Calculated properties

[r2SCAN+rVV10] SnTiSe4 (P2/m), 2D sheet, number of layers: 1: work function = 5.80 eV
[DFT-PBEsol] Nb2Ta2C3(11-20) surface (R3m), 7.8 Å slab: work function = 3.90 eV
[DFT (r2SCAN)] AuGa2, (111) film, about 7 Å thick: work function = 4.21 eV
[optB88-vdW] Sn4Ni3(110) surface (C2/m), 7.6 Å slab: work function = 4.41 eV
[DFT (LDA)] ordered NiGe0.5Si0.5(001) surface (P21/m), 5.8 Å slab: work function = 4.60 eV
[DFT-PBE] MoNbN2(11-20) surface (P3m1), 5.8 Å slab: work function = 3.82 eV
[DFT-PBE] Ca2N (dicalcium nitride) (R-3m), (11-20)-oriented surface, 8.9 Å slab: work function = 2.28 eV [experiment: Ca2N (R-3m): work function = 3.5 eV (photoemission)]
[RPBE] HfTi2CN2(010) surface (Imm2), 8.7 Å slab: work function = 2.64 eV
[rev-vdW-DF2] CuSnO2 (P4mm), sheet, 2 layers (remark: doubtful): work function = 5.36 eV
[DFT-PBEsol] rock-salt titanium nitride(001) surface, 4.2 Å slab: work function = 2.67 eV [experiment: TiN (Fm-3m): work function = 4.6 eV]
[RPBE] NbS2 (I41/amd), (001) surface, 4.8 Å film: work function = 4.79 eV
[DFT-PBEsol] Ag (silver), (111)-cut slab, film thickness ~12 Å: work function = 4.65 eV
[DFT-PBEsol] Zr2CsAs2(100) surface (I4/mmm), 9.1 Å slab: work function = 3.45 eV
[DFT-PBE] ordered Sc0.6In0.4N, (100)-cut slab, roughly 9 Å in thickness, a {211} face of the cubic parent, outermost scandium substituted with yttrium: work function = 3.13 eV
[DFT-PBEsol] MgP2SnS6, Hg substituting for P in a sheet, 1 in 6 (remark: doubtful): work function = 5.37 eV
[AM05] NiAl (nickel monoaluminide), (110)-cut slab, ca. 12 Å thick, outermost aluminum exchanged for copper: work function = 4.81 eV
[DFT-PBEsol] NbTa2C3(10-10) surface (P-3m1), 8.2 Å slab: work function = 4.28 eV
[PBE+U] delafossite CoPtO2(11-20) surface, 8.4 Å slab: work function = 4.64 eV
[DFT-PBE] Hf (P6/mmm), (0001) surface, 10.1 Å film: work function = 3.19 eV [experiment: Hf (hcp, P63/mmc): work function = 3.9 eV (photoemission)]
[PW91] AlY2Si2(100) surface (Immm), 8.1 Å slab: work function = 3.64 eV
[DFT (r2SCAN)] Al2NP(10-10) surface (R-3m), 5.5 Å slab: work function = 4.72 eV
[DFT (LDA)] MnP-type chromium arsenide(100) surface, 5.6 Å slab (remark: doubtful: the cells may differ in a second way, such as a distortion that only some of them made, so their differences needn't come from the stated change): work function = 5.05 eV
[DFT-PBEsol] TiPtSi (Pnma), (010) surface, 9.5 Å film: work function = 4.49 eV
[DFT (r2SCAN)] Al9Nb2Ta(001) surface (Immm), 11.5 Å slab: work function = 4.38 eV
[DFT (LDA)] AlNi2Ti(110) surface (Fm-3m), 6.3 Å slab: work function = 4.43 eV
[DFT (LDA)] Rh5Ir, (100)-cut slab, roughly 13 Å in thickness, corresponding to a {111} face of the cubic parent: work function = 5.48 eV
[DFT (r2SCAN)] ThTl3 (Pm-3m), (111) surface, 11.0 Å film (remark: doubtful): work function = 3.69 eV
[DFT-PBE] AlAu(010) surface (P21/m), 3.5 Å slab: work function = 4.17 eV
[DFT-PBE] L12 SnPd3(111) surface, 11.5 Å slab: work function = 4.72 eV
[DFT-PBEsol] TaSiC2 (R3m), (11-20) surface, 4.8 Å film: work function = 4.53 eV
[DFT-PBEsol] FeAgAs(001) surface (P4/nmm), 18.3 Å slab (remark: doubtful): work function = 3.63 eV
[DFT-PBE] Al2PtRh(110) surface (P4/mmm), 11.0 Å slab: work function = 4.80 eV